DFT results

CrAg₂ in #63 | SOGGA (remark: not the ground state) | net magnetic moment μ: 1.4 μ_B/atom
O1-nickel dioxide in #164, shear strain of +3.38% between the [112̄0] and [11̄00] directions | r2SCAN+D3(BJ) (remark: doubtful) | hole effective mass mh* harmonically averaged over directions: 3.057 m_e
In₅AlP₅Sb in #25 | DFT-r2SCAN | average volume per atom: 26 Å^3/atom
BaLaTi2O6 in P4/mmm | DFT-r2SCAN | average volume per atom: 12 Å^3/atom
Hf5Cr2N3 in R-3m | PET-OMat-S (machine-learned potential) | bulk elastic modulus: 152 GPa
MnPd₄Pt in #12, (001)-plane biaxial strain: +2% | DFT-HSE06 | calculated VBM–CBM gap: 0.0 eV
xenon tetrafluoride in #87 | rVV10 (remark: without LO-TO splitting) | maximum zone-center phonon frequency (no LO-TO splitting): 490 cm⁻¹
RbIn₂TlSe₄ in #187 | DFT-HSE06 | formation energy: -0.8 eV/atom
ZnMn₂TiO₆ in #146 | PET-OMat-S (machine-learned potential) (remark: without LO-TO splitting) | maximum zone-center phonon frequency (no LO-TO splitting): 641 cm⁻¹
Ta5WCo4 in P4/mmm | PET-OMat-S (machine-learned potential) | elastic modulus C44: 67.64 GPa | polycrystalline Poisson's ratio ν (Hill average): 0.362 | polycrystalline longitudinal sound velocity: 4.423 km/s | shear sound speed (polycrystalline): 2.059 km/s | θD from elastic constants: 279.3 K
PdSnSe₄ in #12, initial space group P1̄ | DFT-HSE06 (remark: doubtful: it includes the strain energy of another functional's geometry) | formation energy: -0.4 eV/atom
Ti₃ZrO₈ in #111 | GW (G0W0@HSE06) | calculated direct band gap: 4.387 eV
SmMn₂Ga₂ in #139 | DFT-PBEsol (remark: not the ground state) | DOS within ~0.2 eV of EF: 2.566 states/eV per atom | spin polarization ratio near the Fermi energy: 47.93 % | highest spin magnetic moment among all atomic sites: 5.386 Bohr magnetons
Bi₃Se₄ in #166, +1% strain applied along the [0001] axis | r2SCAN+D3(BJ) | average volume per atom: 29 Å^3/atom [experimental value: unstrained Bi3Se4 (R-3m): volume 29.67 Å³/atom (diffraction)]
Ne in Im-3m | SCAN | calculated direct band gap: 13.03 eV [experimental value: Ne (Fm-3m): band gap 21.7 eV (exciton series limit in absorption and reflection)]
plutonium tribromide, isolated sheet | BLYP+U | net magnetic moment μ: 1.2 μ_B/atom
AgZnTe2 in Aem2 | BEEF-vdW (remark: doubtful: it includes the strain energy of another functional's geometry) | energy relative to the ordered I4̄2d structure: -0.316 meV/atom
InAl₃Te₄ in #186 | r2SCAN+D3(BJ) | calculated VBM–CBM gap: 1.1 eV
titanium dichloride in #42, (010)-plane biaxial strain: +0.5% | r2SCAN+rVV10 | ΔE vs. the undeformed cell: 0.384 meV/atom | average in-plane normal stress (+ tensile, − compressive): 0.869 GPa
xenon in #194 | DFT (LDA) | average volume per atom: 49 Å^3/atom
Be4CdS5 in P3m1 | DFT-r2SCAN | electron effective mass m*: 0.98 m_e
Ba₂CuO₃ in #71, (001)-plane biaxial strain: +1.2% | DFT (LDA) | calculated VBM–CBM gap: 0.0 eV
InGa₄AlN₆ in #143, uniaxial strain ∥ [0001]: -1.5%, transverse dimensions constant | DFT-r2SCAN | median photon energy hν for optical transitions: 8.082 eV | ΔE vs. the undeformed cell: 3.352 meV/atom | σ (uniaxial, tension positive): -5.494 GPa
Ti2PtNiCu2Al2 in P-4m2 | SevenNet-l3i5 (machine-learned potential) | formation energy: -0.6 eV/atom
β-sodium azide | RPA@r2SCAN (remark: doubtful: it includes the strain energy of another functional's geometry) | formation energy: 0.0 eV/atom [experimental value: formation enthalpy 21.7 kJ/mol (298.15 K)]
Ag₂CdGeSeTe₃ in #40 | PET-OMat-S (machine-learned potential) | shear sound speed (polycrystalline): 1.544 km/s | θD from elastic constants: 163.2 K
Li₂Ga₂Se₃Te in #5, same cell size and shape as Li₂Ga₂S₃Te | DFT-HSE06 | calculated VBM–CBM gap: 3.1 eV
NiAlAsSe in #160 | PET-OMat-S (machine-learned potential) | average volume per atom: 21 Å^3/atom
PbH₄ in #15, at 1 gigapascals | HSE06+D3 | average volume per atom: 14 Å^3/atom
CO2 in P42/mnm | SevenNet-l3i5+D3(BJ) (machine-learned potential) | average volume per atom: 14 Å^3/atom [experimental value: CO2 (Pa-3): volume 14.82 Å³/atom (150 K, diffraction)]
Mg₃InTe₄ in #65 | DFT-r2SCAN | formation energy: -0.8 eV/atom
C₅H₄I₂OS₂ in #15 | r2SCAN+D3(BJ)-ATM | hole effective mass mh* harmonically averaged over directions: 0.930 m_e